{"compound": "BiCuSeO", "space_group": "#129", "method": "DFT (PBEsol)", "remark": "doubtful: the gap is so narrow that the bands may be inverted", "mh* (harmonic average over directions) [m0]": 0.541, "observed": "hole mass 0.6 m_e (powder)"}
{"compound": "La4Zr3O12", "space_group": "#148", "method": "DFT (PBE)", "calculated band gap [eV]": 4.0}
{"compound": "indium monoselenide", "system": "free-standing 2D crystal, uniaxial strain of +4% parallel to the shortest primitive vector", "method": "rSCAN", "mh* (harmonic average over directions) [m0]": 0.657}
{"compound": "β′-AgZn", "method": "DFT-LDA", "heat of formation [eV/atom]": -0.1, "observed": "formation enthalpy -6.27 kJ/mol (β-brass (B2), 298 K)"}
{"compound": "magnesium hafnate", "space_group": "#155", "method": "DFT (PBE)", "modulus of rigidity (Hill average) [GPa]": 71.16, "Young's modulus (Voigt–Reuss–Hill average) [GPa]": 183.9, "C11 [GPa]": 260.8, "C12 [GPa]": 115.2, "C13 [GPa]": 86.47}
{"compound": "Tl3SbS3", "space_group": "#160", "system": "shear strain of +2.25% between the [0001] and [1-100] directions", "method": "DFT (PBEsol)", "mean nearest-neighbour distance [angstrom]": 2.681, "minimum distance from S to its nearest neighbors [angstrom]": 2.455, "maximum first-shell bond length around sulfur [angstrom]": 2.456}
{"compound": "cinnabar mercury telluride", "method": "GW (G0W0 from PBE)", "calculated band gap [eV]": 1.1, "observed": "HgTe (zincblende, F-43m): band gap 0.0 eV (298 K, zero-gap, direct)"}
{"compound": "nickel fluoride", "space_group": "#136", "system": "at the lattice parameters of MnF2", "method": "SevenNet-l3i5 (machine-learned potential)", "modulus of rigidity (Hill average) [GPa]": 28.07, "Young's modulus (Voigt–Reuss–Hill average) [GPa]": 72.98, "Poisson's ratio (Hill)": 0.300, "polycrystalline longitudinal sound velocity [km s⁻¹]": 5.031, "polycrystalline transverse sound velocity [km s⁻¹]": 2.689, "ΘD (elastic) [K]": 372.9, "observed": "unstrained NiF2 (rutile, P42/mnm): shear modulus 45.9 GPa (300 K, Hill average from single-crystal elastic constants, ultrasonic pulse), Poisson's ratio 0.331 (300 K, Hill average from single-crystal elastic constants, ultrasonic pulse), longitudinal speed of sound 6.147 km/s (300 K, isotropic Hill average from single-crystal elastic constants, ultrasonic pulse), transverse speed of sound 3.088 km/s (300 K, isotropic Hill average from single-crystal elastic constants, ultrasonic pulse), Debye temperature 461.9 K (300 K, from elastic constants, from Hill average sound velocities at room temperature, ultrasonic pulse)"}
{"compound": "rubidium lead bromide", "space_group": "#221", "system": "at 2 GPa", "method": "DFT (PBE)", "calculated band gap [eV]": 0.9}
{"compound": "AlB2-type niobium diboride", "system": "-2.4% isotropic strain within the (0001) plane", "method": "DFT (PBEsol)", "out-of-plane strain normal to (0001) [%]": 2.256}
{"compound": "Ga5AlP6", "space_group": "#21", "system": "-2.4% isotropic strain within the (001) plane", "method": "GLLB-SC", "CBM effective mass [m0]": 0.35}
{"compound": "Ga4Al2P5As", "space_group": "Cm", "system": "-2% biaxial strain in the (001) plane", "method": "DFT (r2SCAN)", "calculated minimum direct energy gap [eV]": 1.814}
{"compound": "wurtzite lithium chloride", "method": "DFT (PBE)", "V/N [Å^3/atom]": 21, "observed": "LiCl (Fm-3m): volume 17.00 Å³/atom (diffraction)"}
{"compound": "B2 HfOs", "system": "+1% isotropic strain within the (111) plane", "method": "MACE-MPA-0 (machine-learned potential)", "remark": "without LO-TO splitting", "highest optical phonon frequency at Γ [cm⁻¹]": 139}
{"compound": "NbWS2Te2", "space_group": "#156", "method": "DFT (PBE)", "density of states N(E) averaged over approximately EF ± 0.2 eV [states/eV per atom]": 0.630}
{"compound": "tetragonal strontium carbide", "method": "DFT (r2SCAN)", "V/N [Å^3/atom]": 19, "observed": "volume 19.09 Å³/atom (diffraction)"}
{"compound": "RbLaZr2O6", "space_group": "#38", "method": "DFT (PBE)", "heat of formation [eV/atom]": -3.2}
{"compound": "CuNi2AgAl4", "space_group": "#123", "method": "PET-OMat-S (machine-learned potential)", "remark": "without LO-TO splitting", "highest optical phonon frequency at Γ [cm⁻¹]": 318}
{"compound": "KTl2AsO4", "space_group": "#121", "method": "SevenNet-l3i5 (machine-learned potential)", "remark": "doubtful: the cell is unstable against strain in DFT", "C11 [GPa]": 61.87, "C12 [GPa]": 32.40, "C13 [GPa]": 19.13, "C33 [GPa]": 45.72, "C44 [GPa]": 0.14}
{"compound": "silicon carbide", "space_group": "#166", "method": "GFN1-xTB (tight binding)", "lowest Γ-point phonon frequency excluding acoustic modes (imaginary reported as negative) [cm⁻¹]": 202.3}
{"compound": "Ti2W5", "space_group": "Fmmm", "method": "EAM (force field)", "modulus of rigidity (Hill average) [GPa]": 106.2, "Young's modulus (Voigt–Reuss–Hill average) [GPa]": 274.7, "Poisson's ratio (Hill)": 0.293, "polycrystalline longitudinal sound velocity [km s⁻¹]": 4.963, "polycrystalline transverse sound velocity [km s⁻¹]": 2.685, "ΘD (elastic) [K]": 351.6}
{"compound": "Pd2PtCo3O6", "space_group": "#12", "system": "+1.5% isotropic strain within the (010) plane", "method": "DFT (PBEsol)", "V/N [Å^3/atom]": 10}
{"compound": "MnCoB2", "space_group": "#38", "method": "DFT (PBE)", "heat of formation [eV/atom]": -0.4}
{"compound": "In4Te2SeS", "space_group": "#42", "method": "r2SCAN+rVV10", "calculated band gap [eV]": 0.0}
{"compound": "BiGe2SbS5", "system": "free-standing 2D crystal, at the lattice parameters of InGe2SbS5", "method": "DFT (PBE)", "calculated band gap [eV]": 0.8}
{"compound": "SrInPb", "space_group": "#62", "method": "DFT (PBEsol)", "V/N [Å^3/atom]": 31}
{"compound": "CdSnO2", "space_group": "P21/m", "method": "DFT (r2SCAN)", "remark": "doubtful: it includes the strain energy of another functional's geometry", "heat of formation [eV/atom]": -1.3}
{"compound": "Ba3SeTe2", "space_group": "#187", "system": "P-6m2 ordering, 19% unlike pairs", "method": "DFT (PBEsol)", "density [g/cm^3]": 5.204, "mean nearest-neighbour distance [angstrom]": 3.392, "a [angstrom]": 4.735, "c lattice constant [angstrom]": 24.52}
{"compound": "ordered Cd0.75Zn0.25S", "space_group": "#6", "method": "DFT (PBEsol)", "V/N [Å^3/atom]": 23}
{"compound": "PbMgO2", "space_group": "P4/nmm", "method": "HSEsol", "calculated band gap [eV]": 2.8}
{"compound": "Nb3HfO8", "space_group": "#65", "method": "MACE-MPA-0 (machine-learned potential)", "V/N [Å^3/atom]": 12}
{"compound": "VCr2AlO6", "space_group": "R3", "system": "-1% biaxial strain in the (0001) plane", "method": "DFT (PBE)", "remark": "not the ground state", "a [angstrom]": 4.934, "c lattice constant [angstrom]": 13.68, "density [g/cm^3]": 4.798, "mean nearest-neighbour distance [angstrom]": 1.931, "minimum distance from Cr to its nearest neighbors [angstrom]": 1.961, "maximum first-shell bond length around chromium [angstrom]": 2.041}